First-principles data

| crystal | space group | case | method | remark | result | measured |
|---|---|---|---|---|---|---|
| Be₂SSe | I4̄2d | (100) biaxial strain, ε∥ = -3%, ε⊥ = 0 | hybrid DFT (HSE06) | - | calculated direct gap Eg,dir 3.406 eV; directionally averaged hole effective mass (harmonic mean) 0.453 m₀; strain energy Es 19.65 meV/atom; mean in-plane normal stress in the tension-positive convention -7.164 GPa | - |
| FePSe | P2₁/c | uniaxially strained by +0.75% along [001] | hybrid DFT (HSE06) | - | calculated direct gap Eg,dir 1.356 eV; directionally averaged hole effective mass (harmonic mean) 1.226 m₀; strain energy Es 0.866 meV/atom; uniaxial normal stress (compression negative) 2.714 GPa | - |
| BiNa₂S₂ScSe₂ | P2/m | (001) biaxial strain, ε = +1.5% | LC-ωPBE | - | calculated direct gap Eg,dir 6.996 eV; median optical transition energy E_med 10.04 eV | - |
| Au₂Ba₄BiP | Pmmm | - | DFT (r2SCAN) | - | calculated direct gap Eg,dir 0.837 eV | - |
| CdO₆Zn₅ | P3m1 | using the CuZn₅O₆ cell parameters | DFT-PBEsol | - | calculated direct gap Eg,dir 0.154 eV | - |
| SnTe | F4̄3m | - | hybrid DFT (HSE06) | - | calculated direct gap Eg,dir 1.144 eV; median optical transition energy E_med 3.322 eV | SnTe (Fm-3m): band gap 0.3 eV (0 K) |
| STe₂Zn₃ | P3m1 | uniaxially strained by +0.5% along [11̄00] | PBEsol+D3 | - | calculated direct gap Eg,dir 0.399 eV | - |
| HfNO₂Y | I2₁2₁2₁ | - | MN15-L | - | calculated direct gap Eg,dir 3.649 eV | - |
| C₁₀H₈BrN₃O₂ | P2₁/m | (001) biaxial strain, ε = +2% | HSE06+D3(BJ) | - | calculated direct gap Eg,dir 3.407 eV | - |
| HfLa₂O₆Pb | R3 | using the La₂PbTiO₆ cell parameters | hybrid DFT (HSE06) | - | calculated direct gap Eg,dir 4.410 eV; median optical transition energy E_med 9.265 eV | - |
| CaO₈SrY₄ | F4̄3m | - | DFT (LDA) | - | calculated direct gap Eg,dir 4.050 eV | - |
| O₄TaY | P2₁ | - | HSE06@PBE | - | calculated direct gap Eg,dir 5.236 eV | O4TaY (C2/c): band gap 5.0 eV (transmittance) |
| ClCu₄I₃ | P4̄3m | - | GFN1-xTB (tight binding) | - | calculated direct gap Eg,dir 2.309 eV | - |
| MgCd3S2Se2 | R3m | +1% biaxial strain in the (0001) plane | DFT-PBEsol | doubtful: the gap is so narrow that the bands may be crossed or inverted | calculated direct gap Eg,dir 0.309 eV | - |
| Mg₃S₂Se₄Zn₃ | P3m1 | - | DFT (r2SCAN) | - | calculated direct gap Eg,dir 2.380 eV | - |
| WMoS4 | P-6m2 | - | r2SCAN+D3(BJ) | - | calculated direct gap Eg,dir 1.581 eV | WMoS4 (alloy, P63/mmc): smallest direct gap 1.92 eV (80 K, reflectance) |
| O₆SeY₂ | I4̄2m | - | AM05 | - | calculated direct gap Eg,dir 3.955 eV | - |
| C₂₂F₁₄ | P2₁/c | (010) biaxial strain, ε = -1% | HSE06+D3 | - | calculated direct gap Eg,dir 1.136 eV; strain energy Es 0.152 meV/atom; mean in-plane normal stress in the tension-positive convention -0.204 GPa | C22F14 (P21/c): optical gap 1.78 eV (film, spectroscopic ellipsometry) |
| Br₂Cl₄Sn₃ | P3̄m1 | - | HSEsol | - | calculated direct gap Eg,dir 3.013 eV | - |
| BBe₂Br₂KO₃ | R32 | - | DFT (r2SCAN) | - | calculated direct gap Eg,dir 5.506 eV | - |
| Al₂AsBiH₂Rb₂ | Pm | uniaxially strained by -2.4% along [010] | hybrid DFT (HSE06) | - | calculated direct gap Eg,dir 1.953 eV; strain energy Es 2.744 meV/atom; uniaxial normal stress (compression negative) -1.448 GPa | - |
| Rb4ZrTiAs4 | I222 | on the lattice of Rb4ZrTiSb4 | hybrid DFT (HSE06) | - | calculated direct gap Eg,dir 1.163 eV; G_Hill 5.14 GPa; E_VRH 11.04 GPa; ν_VRH 0.073; longitudinal wave speed cL in a polycrystal 1.915 km s⁻¹; vt (polycrystal) 1.299 km s⁻¹ | - |
| PoSe₂ | R3̄m | uniaxially strained by +2% along [11̄00] | rev-vdW-DF2 | doubtful: the gap is so narrow that the bands may be crossed or inverted | calculated direct gap Eg,dir 0.129 eV | - |
| C₂N₄O₄Te₃ | C2/c | uniaxially strained by +3% along [100] | HSEsol | - | calculated direct gap Eg,dir 1.282 eV | - |
| C₈H₂₆Al₂N₄ | P1̄ | (001) biaxial strain, ε = -1% | r2SCANh | - | calculated direct gap Eg,dir 4.977 eV | - |
| Sn2SiGeO8 | I-4m2 | - | DSH | - | calculated direct gap Eg,dir 4.721 eV | - |
| AsS3F | Pc | on the lattice of PS3F | PBEsol+D3(BJ) | - | calculated direct gap Eg,dir 1.549 eV | - |
| GeLi₂Se₄Sn | Cm | - | SCAN+rVV10 | - | calculated direct gap Eg,dir 1.777 eV | - |
| Sb₆SeSn₃Te₁₁ | Cm | - | HSEsol | - | calculated direct gap Eg,dir 0.477 eV | - |
| CK₂N₂ | C2/m | - | hybrid DFT (HSE06) | - | calculated direct gap Eg,dir 4.459 eV | - |
| C₆Cl₄O₂ | P2₁/c | (001) biaxial strain, ε = +0.75% | r2SCAN+D3(BJ) | - | calculated direct gap Eg,dir 1.618 eV | - |
| Al₂Te₃ | I4₁md | - | evGW0@r2SCAN | - | calculated direct gap Eg,dir 3.242 eV | Al2Te3 (wurtzite, P63mc): optical gap 2.2 eV (300 K) |